Computed values

HSE06 gives the (110) facet of Au5In (P2/m, no. 10) (t_film = 8.5 Å) (remark: doubtful: the cells may differ in a second way, such as a distortion that only some of them made, so their differences needn't come from the stated change) a mean density of states in a window of roughly ±0.2 eV centred on EF of 0.274 states/eV per atom. HSE06 gives the (11-20) facet of CsNaPH (P3m1, no. 156) (t_film = 20.3 Å) a CBM depth below vacuum of 1.7 eV. SevenNet-l3i5 (machine-learned potential) gives SrCuMnSe3 (P21/m) a wavenumber of the lowest-lying optical phonon at the Brillouin zone centre (negative if imaginary) of 42.13 cm⁻¹. r2SCAN+D3(BJ)-ATM gives bismuth on the sulfur site in β-HgS (F-43m, no. 216) (site fraction 1/16) a substitution energy of 2.0 eV. HSE06 predicts that the (010) facet of Hf2NbWC4 (C2/m, no. 12) (t_film = 6.3 Å) has a theoretical Eg of 0.0 eV. LDA gives a neutral iridium vacancy defect in Y2Ir3Rh (R-3m, no. 166) (24 atoms per supercell) a mean density of states in a window of roughly ±0.4 eV centred on EF of 0.720 states/eV per atom. MACE-MPA-0 (machine-learned potential) predicts that scandium on the copper site in chalcopyrite CuGaS2 (site fraction 1/10) has a substitution energy of -1.7 eV. r2SCAN gives NaAuSe2 (P21/c, no. 14) an average volume per atom of 24 Å³/atom. Measurements on it find a volume of 23.74 Å³/atom (diffraction). LDA predicts that boron on the silicon site (site 2 of 5) in ordered Ge0.125Si0.875 (Pmm2, no. 25) (site fraction 1/28) has a theoretical energy separation between the highest filled and lowest empty states of 0.000 eV and a theoretical largest gap near EF of 0.240 eV. HSE06 predicts that a neutral fluorine vacancy defect (next to 2 Li and 2 Mn) in Li2MnF5 (C2/c, no. 15) (32 atoms per supercell) has a theoretical largest gap near EF of 1.490 eV, a theoretical energy separation between the highest filled and lowest empty states of 0.128 eV, a cell spin magnetic moment of 1 μ_B and a largest atomic spin magnetic moment of 4.225 μ_B. r2SCAN gives a neutral iron-on-palladium antisite (site 1 of 4) in Mg2FePd9 (P4/mmm, no. 123) (48 atoms per supercell) an average nearest-neighbor outward relaxation at the defect site of -0.032 Å and a maximum displacement of a host atom from its unrelaxed position of 0.065 Å. r2SCAN predicts that mercury on the zinc site (next to 1 Rh, 9 Ti and 4 Zn) in Ti3RhZn2 (P4mm, no. 99) (site fraction 1/8) has a substitution energy of 0.4 eV. HSE06+D3 predicts that Sb2SeS3 (Cm) has an average volume per atom of 25 Å³/atom. LDA predicts that a neutral sulfur vacancy defect in a sheet of ordered NiSe0.5S1.5 (36-atom cell, chemical potentials of the pure elements) (remark: doubtful: it includes the strain energy of another functional's geometry) has a ΔEf of 1.3 eV. HISS predicts that phosphorus on the antimony site in FrMnSb (P4/nmm, no. 129) (site fraction 1/8) has a theoretical largest gap near EF of 1.417 eV, a theoretical energy separation between the highest filled and lowest empty states of 1.417 eV, a cell spin magnetic moment of 0.000 μ_B and a largest atomic spin magnetic moment of 4.686 μ_B. HSE06 predicts that K3Ag5F8 (Amm2, no. 38) has a theoretical Eg of 2.8 eV. HSE06+D3(BJ) gives a two-dimensional (2D) nanosheet of ordered InSbSe1.5Te1.5 (C2/m, no. 12) (2-layer) a theoretical Eg of 0.9 eV. r2SCAN gives Re substituting for Si in chalcopyrite MgSiP2 (I-42d) (1 in 8) a theoretical energy separation between the highest filled and lowest empty states of 0.221 eV. r2SCAN predicts that ScNb2Rh9 (P4/mmm) has an a-axis lattice constant of 3.878 Å and a length of lattice vector c of 11.63 Å. PET-OMat-S (machine-learned potential) predicts that strontium on the cesium site in CsRbAs3 (Fmmm, no. 69) (site fraction 1/6) has a substitution energy of 0.1 eV. LDA gives cobalt on the molybdenum site in Mo2GaC MAX phase (P63/mmc, no. 194) (site fraction 1/16) (remark: doubtful: it includes the strain energy of another functional's geometry) a substitution energy of 0.5 eV. HSE06 gives aluminum on the iron site (site 1 of 2) in Cs7Fe4F15 (P21/c, no. 14) (site fraction 1/8) (remark: doubtful: it includes the strain energy of another functional's geometry) a substitution energy of -1.1 eV. PBEsol gives YSc3Ni4 (R-3m) a formation energy from the elements of -0.4 eV atom⁻¹. MACE-MPA-0 (machine-learned potential) predicts that Sr2Ca4La (P3m1, no. 156) has an elastic constant C44 of 7.09 GPa, a ν_VRH of 0.293, an aggregate compressional wave velocity VP of 3.392 km/s, an aggregate shear-wave velocity VS of 1.834 km/s and a ΘD (elastic) of 171.9 K.